Calculated properties

When cubic Y2Zr2O7 (yttrium zirconate) [Fd-3m, cubic] is calculated with HSE06, the computed electronic band gap is 4.4 eV.
When MgGe2O5 [P-1] is calculated with HSE06, the computed electronic band gap is 4.7 eV.
When monoclinic magnesium mercury tin oxide Mg8Hg7SnO16 [C2/m, monoclinic] is calculated with B3LYP, the computed electronic band gap is 1.0 eV.
When Ca2YBiO6 [P21/c] is calculated with r2SCAN, the computed electronic band gap is 2.7 eV.
We ran DD-RSH-CAM with spin-orbit coupling on tetragonal silver zinc aluminum selenide AgZn2AlSe4 [I-42m, tetragonal] and found that its computed electronic band gap is 2.8 eV.
When La4PtSe3 [Cmmm] is calculated with HSE06, the computed electronic band gap is 0.0 eV.
When monoclinic strontium calcium molybdenum oxide Sr2CaMoO6 [P2_1/c, monoclinic] is calculated with an optimally tuned hybrid with spin-orbit coupling, the computed electronic band gap is 4.3 eV. When it is measured, the band gap is 2.7 eV (powder, diffuse reflectance).
When Zr7N8 [P-1] is calculated with r2SCAN, the computed electronic band gap is 0.0 eV.
We ran G0W0 with spin-orbit coupling on monoclinic lithium magnesium aluminum selenide LiMgAlSe3 [Cc, monoclinic] and found that its computed electronic band gap is 4.7 eV.
We ran HSE06 on triclinic magnesium palladium vanadium oxide Mg7PdV8O16 [P-1, triclinic] and found that its computed electronic band gap is 1.6 eV.
When orthorhombic intermetallic Dy3Co2In2 [Cmmm, orthorhombic] is calculated with r2SCAN (remark: 4f levels left out), the computed electronic band gap is 0.0 eV.
We ran HSE06 on orthorhombic lead oxide Pb3O5 [Cmce, orthorhombic] and found that its computed electronic band gap is 1.9 eV.
We ran HSE06 on monoclinic PbBaSi2O6 [P2_1, monoclinic] and found that its computed electronic band gap is 4.9 eV.
When monoclinic lead zinc titanium oxide PbZn16Ti7O32 [C2, monoclinic] (start: r²SCAN) is calculated with GW (G0W0 from r²SCAN), the computed electronic band gap is 4.4 eV.
When orthorhombic intermetallic Zr2Co2Ga [Immm, orthorhombic] is calculated with r2SCAN, the computed electronic band gap is 0.0 eV.
We ran HSEsol on orthorhombic mercury cadmium oxide HgCd3O4 [Pmn2_1, orthorhombic] and found that its computed electronic band gap is 0.5 eV.